* HfTaW (Imma): HISS+SOC calculated bandgap energy 0.00 eV
* S (P3221): HSE06+BSE binding energy E_bind of the lowest momentum-direct exciton 0.765 eV, lowest dipole-allowed exciton energy 3.001 eV, BSE refractive index at 589 nm 2.603; vs expt.: S (Fddd): refractive index = 2.038 (native sulphur)
* As₄Ca₄HgZn₃ (P1): r²SCAN effective mass of electrons 0.32 m_e
* Ge₄MoSi₄Ti₂W (C222): HSE03 average volume per atom 14.5 Å^3/atom
* HfIr₄Ti₃Y₂ (C222), -1.6% uniaxial strain along [100]: PBEsol electronic density of states near the Fermi level (within about 0.2 eV) 0.972 states/eV per atom, strain energy E_s 2.185 meV/atom, uniaxial stress (+ tensile, − compressive) -2.163 GPa
* CsRbLi4BiSb (Pmm2), at 8 GPa: vdW-DF2 average volume per atom 24.9 Å^3/atom
* epsilon-Au₃In, at 3 GPa: PBEsol average volume per atom 17.6 Å^3/atom; vs expt.: Au3In (Pmmn) at ambient pressure: volume = 17.98 Å³/atom (diffraction)
* ScIr2Ga4 (R-3m): SevenNet-0 (machine-learned potential) enthalpy of formation -0.65 eV per atom
* Pt₂Se₄Te₂Zr (P3m1): optB88-vdW average volume per atom 25.1 Å^3/atom
* O₃PdSr (P6₃mc): DD-PBE0 calculated minimum vertical band gap 3.883 eV
* MgSSeSr (R3m): PBEsol on HSE06 bands+SOC electron mobility averaged over all directions at 300 K 55.80 cm² V⁻¹ s⁻¹, μ_n (⊥ c, T = 300 K) 56.04 cm² V⁻¹ s⁻¹, electron mobility (∥ c, 300 K) 55.32 cm² V⁻¹ s⁻¹
* sphalerite zinc telluride, -1.6% uniaxial strain along [111]: LDA calculated bandgap energy 1.25 eV; vs expt.: unstrained ZnTe (sphalerite, F-43m): band gap = 2.25 eV (at Γ)